r2SCAN+rVV10 gives tetragonal TlSe (space group I4/mcm) (remark: without LO-TO splitting) an ω_max(Γ) of 197 cm⁻¹.

DFT (r2SCAN) predicts that rhombohedral BNaO₂ (space group R3̄c) (remark: without LO-TO splitting) has an ω_max(Γ) of 1565 cm⁻¹.

r2SCAN+rVV10 gives paratellurite (O₂Te) (remark: without LO-TO splitting) an ω_max(Γ) of 776 cm⁻¹. In the lab, O2Te (P41212) shows a highest zone-centre phonon of 786 cm⁻¹ (at 85 K, by Raman scattering, on a single crystal).

DFT-PBEsol gives Th2Si(P2O7)3 (space group P-1) (remark: without LO-TO splitting) an ω_max(Γ) of 1230 cm⁻¹.

DFT (r2SCAN) predicts that trigonal Na₂O₃S (space group P3̄) (remark: without LO-TO splitting) has an ω_max(Γ) of 979 cm⁻¹.

DFT (r2SCAN) predicts that rhombohedral lithium scandium zirconium nitride Li₂ScZrN₃ (space group R3m) (remark: without LO-TO splitting) has an ω_max(Γ) of 658 cm⁻¹.

DFT (r2SCAN) predicts that orthorhombic BaNa₂OS₄U (space group Imm2) (remark: without LO-TO splitting) has an ω_max(Γ) of 384 cm⁻¹.

DFT (r2SCAN) predicts that Ac2Ge3O9 (space group I23) (remark: without LO-TO splitting) has an ω_max(Γ) of 706 cm⁻¹.

r2SCAN+rVV10 gives triclinic Mo₂O₆·H₂O (space group P1̄) (remark: without LO-TO splitting) an ω_max(Γ) of 3593 cm⁻¹.

r2SCAN+D4 gives Ti2O3(C2O4) (space group P-1) (remark: without LO-TO splitting) an ω_max(Γ) of 1594 cm⁻¹.

DFT (r2SCAN) gives tetragonal H₂KOSc (space group P4/mmm) (remark: without LO-TO splitting) an ω_max(Γ) of 1224 cm⁻¹.

DFT (r2SCAN) predicts that rhombohedral FNa₃O₃Se (space group R3m) (remark: without LO-TO splitting) has an ω_max(Γ) of 771 cm⁻¹.

r2SCAN+rVV10 gives skutterudite Ir₂Sn₃Te₃ (remark: without LO-TO splitting) an ω_max(Γ) of 230 cm⁻¹.

r2SCAN+rVV10 predicts that orthorhombic potassium oxide K₂O₂ (space group Cmce) (remark: without LO-TO splitting) has an ω_max(Γ) of 845 cm⁻¹. Measurements on it find a highest zone-centre phonon of 762 cm⁻¹ (powder, Raman).

DFT (r2SCAN) gives rhombohedral F₄H₃K (space group R3) (remark: without LO-TO splitting) an ω_max(Γ) of 3010 cm⁻¹.

r2SCAN+rVV10 gives triclinic BLiO₅U (space group P1) (remark: without LO-TO splitting) an ω_max(Γ) of 1342 cm⁻¹.

r2SCAN+rVV10 predicts that monoclinic BrCl₂ScY (space group C2/m) (remark: without LO-TO splitting) has an ω_max(Γ) of 282 cm⁻¹.

r2SCAN+rVV10 predicts that NaSn4(PO4)3 (space group R3c) (remark: without LO-TO splitting) has an ω_max(Γ) of 1074 cm⁻¹.

DFT-PBEsol gives monoclinic NaO₆Te₂ (space group C2/m) (remark: without LO-TO splitting) an ω_max(Γ) of 696 cm⁻¹.

r2SCAN+rVV10 gives orthorhombic cesium strontium iodide CsSrI₃ (space group Cmcm) (remark: without LO-TO splitting) an ω_max(Γ) of 137 cm⁻¹.

DFT (r2SCAN) gives hexagonal samarium copper tin sulfide Sm₃CuSnS₇ (space group P6₃) (remark: without LO-TO splitting) an ω_max(Γ) of 384 cm⁻¹.

hybrid DFT (HSE06) gives Bi2WO6 (space group Fmm2) (remark: without LO-TO splitting) an ω_max(Γ) of 842 cm⁻¹. In the lab, Bi2WO6 (orthorhombic Aurivillius, Pca21) shows a highest zone-centre phonon of 816 cm⁻¹ (powder, 300 K, Raman).

DFT-PBEsol predicts that triclinic erbium scandium oxide Er₅Sc₁₁O₂₄ (space group P1̄) (remark: without LO-TO splitting) has an ω_max(Γ) of 647 cm⁻¹.

r2SCAN+rVV10 gives beta-BiI (space group C2/m) (remark: without LO-TO splitting) an ω_max(Γ) of 132 cm⁻¹. Experimentally, BiI (C2/m) has a highest zone-centre phonon of 115 cm⁻¹ (polarised Raman at room temperature).

DFT (r2SCAN) predicts that monoclinic Na₂NbO₆Sb (space group P2₁/c) (remark: without LO-TO splitting) has an ω_max(Γ) of 880 cm⁻¹.

DFT (r2SCAN) predicts that tetragonal mercury niobium oxide Hg₂Nb₂O₇ (space group I4₁md) (remark: without LO-TO splitting) has an ω_max(Γ) of 878 cm⁻¹.

DFT (r2SCAN) gives Cs2AlH5 (space group P4/mmm) (remark: without LO-TO splitting) an ω_max(Γ) of 1510 cm⁻¹.

DFT (r2SCAN) gives tetragonal BLiO₂ (space group I4̄2d) (remark: without LO-TO splitting) an ω_max(Γ) of 969 cm⁻¹.

DFT (r2SCAN) gives monoclinic lead titanium oxide Pb₃TiO₆ (space group Pm) (remark: without LO-TO splitting) an ω_max(Γ) of 867 cm⁻¹.

DFT (r2SCAN) gives orthorhombic barium thorium oxide BaThO₃ (space group Imma) (remark: without LO-TO splitting) an ω_max(Γ) of 692 cm⁻¹.

DFT (r2SCAN) predicts that 3R-CuO₂Rh (remark: without LO-TO splitting) has an ω_max(Γ) of 695 cm⁻¹.

DFT (r2SCAN) predicts that orthorhombic BrClCs₂F₂ (space group Cmmm) (remark: without LO-TO splitting) has an ω_max(Γ) of 399 cm⁻¹.